LuSiGeNbO8 [I-4m2] / MACE-MPA-0 (machine-learned potential) / G_VRH: 80.91 GPa / Hill Young's modulus EH: 214.1 GPa / second-order elastic constant C11: 358.1 GPa / second-order elastic constant C12: 75.58 GPa / second-order elastic constant C13: 139.3 GPa / second-order elastic constant C33: 405.3 GPa
ordered NiGe0.25Si0.75 [P21] / GFN1-xTB (tight binding) (remark: doubtful: it relaxed to a cell whose proportions differ from the given one's by over 8%) / G_VRH: 22.92 GPa / Hill Young's modulus EH: 63.31 GPa / Poisson's ratio νH in the Hill approximation: 0.381 / longitudinal sound speed in the polycrystalline material: 4.506 km s⁻¹ / aggregate shear-wave velocity VS: 1.973 km s⁻¹ / elastic-constant Debye temperature TD: 276.4 K
ordered In0.75Ga0.25P [Amm2] / DFT (PBEsol) / G_VRH: 35.66 GPa / Hill Young's modulus EH: 91.45 GPa / Poisson's ratio νH in the Hill approximation: 0.282 / Vickers hardness predicted by an empirical model: 5.384 GPa / longitudinal sound speed in the polycrystalline material: 5.029 km s⁻¹
ordered Ge0.25Si0.75O2 [C2/m] / rigid-ion Morse (force field) / G_VRH: 147.1 GPa / Hill Young's modulus EH: 378.5 GPa / Poisson's ratio νH in the Hill approximation: 0.287 / longitudinal sound speed in the polycrystalline material: 10.37 km s⁻¹ / aggregate shear-wave velocity VS: 5.668 km s⁻¹ / elastic-constant Debye temperature TD: 918.0 K
Ti3CuAl2 [P2/m] / PET-OMat-S (machine-learned potential) / G_VRH: 47.77 GPa / Hill Young's modulus EH: 125.3 GPa / Poisson's ratio νH in the Hill approximation: 0.311 / longitudinal sound speed in the polycrystalline material: 6.117 km s⁻¹ / aggregate shear-wave velocity VS: 3.204 km s⁻¹ / elastic-constant Debye temperature TD: 427.7 K
In3Sb2As [I-4m2] / DFT (PBE) / G_VRH: 20.51 GPa / Hill Young's modulus EH: 52.55 GPa / second-order elastic constant C11: 71.42 GPa / second-order elastic constant C12: 18.09 GPa / second-order elastic constant C13: 30.65 GPa / second-order elastic constant C33: 58.12 GPa
zincblende gallium antimonide [F-43m] / DFT (PBEsol) / G_VRH: 30.51 GPa / Hill Young's modulus EH: 76.27 GPa / second-order elastic constant C11: 80.00 GPa / second-order elastic constant C12: 36.27 GPa / second-order elastic constant C44: 38.13 GPa / Poisson's ratio νH in the Hill approximation: 0.250; vs observed: shear modulus = 34.2 GPa (isotropic average of measured elastic constants), Young's modulus = 76 GPa (sphalerite), C11 = 88.39 GPa (single crystal, 298 K), C12 = 40.23 GPa (cubic), C44 = 43.16 GPa (single crystal, 298 K), Poisson's ratio = 0.248 (isotropic average of measured elastic constants)
CuGaSeTe [P3m1] / PET-MAD-S 1.6 (machine-learned potential) / G_VRH: 24.21 GPa / Hill Young's modulus EH: 63.23 GPa / second-order elastic constant C11: 95.18 GPa / second-order elastic constant C12: 43.72 GPa / second-order elastic constant C13: 26.58 GPa / second-order elastic constant C33: 105.0 GPa